Calculations on Pt$_{7}$Ni in No. 225 with r2SCAN+rVV10 yield a mean atomic volume of 14.7 A^3/atom. Calculations on V$_{4}$AgAlC$_{2}$ in No. 187 with optB86b-vdW yield a mean atomic volume of 12.2 A^3/atom. Calculations on La$_{5}$Ag in No. 123 (+1% biaxial strain in the (110) plane) with DFT-r2SCAN yield a mean atomic volume of 33.8 A^3/atom. With DFT-HSE06, we obtain for MgHgSn$_{2}$As$_{4}$ in No. 82 a mean atomic volume of 28.0 A^3/atom. With rVV10, we obtain for ZrTiSe$_{5}$S in No. 6 a mean atomic volume of 23.1 A^3/atom. With WC, we obtain for Sr$_{4}$MgS$_{5}$ in No. 139 a mean atomic volume of 25.3 A^3/atom. Calculations on SrCa2F6 in P-31m with HISS yield a mean atomic volume of 17.0 A^3/atom. Calculations on Sn$_{2}$Cd$_{2}$ZnTe$_{5}$ in No. 160 with DFT-PBEsol yield a mean atomic volume of 36.4 A^3/atom. With DFT-r2SCAN, we obtain for AgBSe$_{2}$ in No. 122 a mean atomic volume of 19.1 A^3/atom. With DFT-PBEsol, we obtain for CaScCu$_{2}$Si$_{2}$ in No. 164 a mean atomic volume of 17.1 A^3/atom. Calculations on TaVO$_{5}$ in No. 2 with DFT-PBEsol yield a mean atomic volume of 11.0 A^3/atom. Measurements on TaVO5 (Pnma) find a volume of 16.19 Å³/atom (diffraction). With HISS, we obtain for SmCu₂Ge₂ in I4/mmm, #139 (remark: not the ground state) a mean atomic volume of 18.1 A^3/atom. With DFT-PBEsol, we obtain for CrSi2 in P4/mmm (remark: not the ground state) a mean atomic volume of 13.3 A^3/atom. When CrSi2 (P6422) is measured, the volume is 12.02 Å³/atom (diffraction). Calculations on rhombohedral potassium niobium oxide with DFT-PBEsol yield a mean atomic volume of 12.8 A^3/atom. In experiments on KNbO3 (P4mm), the volume is 12.98 Å³/atom (diffraction). Calculations on CaAg$_{4}$P$_{2}$ in No. 65 (-0.8% biaxial strain in the (001) plane) with vdW-DF-C09 yield a mean atomic volume of 17.9 A^3/atom. With DFT-PBEsol, we obtain for zirconium monotelluride in No. 186 a mean atomic volume of 27.1 A^3/atom. Experimentally, ZrTe (P-6m2) has a volume of 23.68 Å³/atom (diffraction).